When unstrained PtS2 (P-3m1) is measured, the band gap is 0.95 eV. HSE06+D3 predicts that 1T-PtS<sub>2</sub> (#164) (shear strain of +2.25% between the [11-20] and [0001] directions) has a theoretical bandgap energy of 1.30 eV.
TASK predicts that Mn<sub>2</sub>B<sub>3</sub> (manganese boride) (#194) has a theoretical bandgap energy of 0.00 eV.
HSE06 hybrid DFT gives Pd<sub>12</sub>In<sub>3</sub>Sn intermetallic (#123) a theoretical bandgap energy of 0.00 eV.
revM11 gives Na<sub>3</sub>TaSeTe<sub>3</sub> (#160) a theoretical bandgap energy of 5.70 eV.
r²SCANh predicts that BaSrB2F10 (Imm2) has a theoretical bandgap energy of 8.95 eV.
Measurements on C10H8 (P21/c) at ambient pressure find a band gap of 5.0 eV (lower end of the quoted range of measured gaps). HSE06+D3 gives C10H8 (P21/c) (at 1.5 GPa) a theoretical bandgap energy of 3.83 eV.
HSE06+D3 gives CHN (#107) (under an applied pressure of 4 GPa) a theoretical bandgap energy of 7.67 eV.
DFT (PBEsol) predicts that Li<sub>4</sub>YSc<sub>3</sub>Te<sub>8</sub> (lithium yttrium scandium telluride) (#12) has a theoretical bandgap energy of 0.45 eV.
r2SCAN meta-GGA predicts that Sr2CdZnO2Te2 (P3m1) has a theoretical bandgap energy of 1.85 eV.
TM gives Hf<sub>2</sub>TaS<sub>5</sub>Te (#8) a theoretical bandgap energy of 0.00 eV.
HSE06+D3 gives C<sub>8</sub>H<sub>10</sub> (#14) (under an applied pressure of 2 GPa) a theoretical bandgap energy of 5.12 eV.
HSE06+D3(BJ) gives C<sub>10</sub>H<sub>8</sub>I<sub>2</sub>F<sub>2</sub>N<sub>2</sub>Pt (#2) (under an applied pressure of 0.5 GPa) a theoretical bandgap energy of 2.96 eV.